DFT results

Li8HfO6 (space group R-3) | PBE+U | volume 9.2 Å³ per atom
FeCo9 (space group P-6m2), at 3 GPa | MACE-MPA-0 (machine-learned potential) | volume 10.9 Å³ per atom
NbP (space group P-6m2), (0001) biaxial strain, ε = +1.5% | SCAN | volume 16.2 Å³ per atom
SeI (space group Aea2) | r2SCAN+D3(BJ) | volume 34.8 Å³ per atom
B2 KBr | r²SCAN | volume 31.4 Å³ per atom [experiment: KBr (Fm-3m): volume = 35.94 Å³/atom (diffraction)]
TaNb4N5 (space group R-3m), at 8 GPa | PET-OMat-S (machine-learned potential) | volume 10.7 Å³ per atom
ZrSnS4 (space group P3m1) | r2SCAN+D3(BJ) | volume 23.0 Å³ per atom
CuAgCr2Ti2S8 (space group Imm2), +3% uniaxial deformation along [100] | GGA-PBEsol | volume 17.7 Å³ per atom
InGaN2 (space group P3m1), at 6 GPa | revTPSS | volume 13.2 Å³ per atom
GdPr2Ni9 (space group R-3m) | PBE+U | volume 15.0 Å³ per atom
AgSb2Au (space group Cmmm), at 3 GPa | GGA-PBE | volume 22.7 Å³ per atom
aurivilliusite (Hg2OI), +1.6% uniaxial deformation along [100] | PBE+D3(BJ) | volume 25.7 Å³ per atom [experiment: unstrained Hg2OI (C2/c): volume = 25.21 Å³/atom (diffraction)]
Li2AuGa (space group F-43m), at 5 GPa | DFT-LDA | volume 13.3 Å³ per atom [experiment: Li2AuGa (F-43m) at ambient pressure: volume = 14.81 Å³/atom (diffraction)]
wurtzite GaAs, -2.25% uniaxial deformation along [11-20] | r²SCAN | volume 22.6 Å³ per atom [experiment: unstrained GaAs (F-43m): volume = 22.59 Å³/atom (diffraction)]
Zn3As2S2Cl8 (space group C2/m), at 1 GPa | SevenNet-l3i5 (machine-learned potential) | volume 23.5 Å³ per atom
L12 MnZn3 | SevenNet-l3i5 (machine-learned potential) (remark: not the ground state) | volume 14.0 Å³ per atom [experiment: volume = 14.38 Å³/atom (diffraction)]
Ba3HfTi2O9 (space group Amm2) | GGA-PBEsol | volume 13.2 Å³ per atom
Pd | GGA-PBEsol | volume 14.5 Å³ per atom [experiment: volume = 14.71 Å³/atom (diffraction)]
In4Te2SeS (space group P3m1), (0001) biaxial strain, ε = +0.75% | PBE+D3(BJ) | volume 31.4 Å³ per atom
MoWO5 (space group I4mm), at 15 GPa | PET-OMAD-S (machine-learned potential) | volume 15.3 Å³ per atom
Pb3STe2 (space group I4/mmm) | GGA-PBEsol | volume 31.0 Å³ per atom
AlPO4 (space group I-4) | PBE+D3 | volume 14.9 Å³ per atom [experiment: volume = 12.94 Å³/atom (diffraction)]
chalcopyrite CdSiAs2 (space group I-42d) | GGA-PBE | volume 24.8 Å³ per atom
O3-NaCoO2 | r²SCAN | volume 9.3 Å³ per atom
Li2BrCl (space group Fd-3m) | GGA-PBEsol | volume 18.0 Å³ per atom
Ba2Zr6BCl17 (space group I4/m), at 1 GPa | MACE-MPA-0+D3(BJ) (machine-learned potential) | volume 24.3 Å³ per atom [experiment: Ba2Zr6BCl17 (I4/m) at ambient pressure: volume = 25.01 Å³/atom (diffraction)]
BaAl4 (space group I4/mmm) | revPBE | volume 24.0 Å³ per atom
Ge3Si5 (space group P3m1), (0001) biaxial strain, ε = -2% | MACE-MPA-0 (machine-learned potential) | volume 20.9 Å³ per atom
HfNb2TiSi4 (space group R3m) | r²SCAN | volume 17.4 Å³ per atom
WSTe (space group P-3m1), (0001) biaxial strain, ε = -0.75% | PBE+D3(BJ) | volume 20.4 Å³ per atom
HfTaSnO6 (space group Imm2) | GGA-PBEsol | volume 10.7 Å³ per atom
NbSe2F (space group P4/mmm) | GGA-PBEsol | volume 24.9 Å³ per atom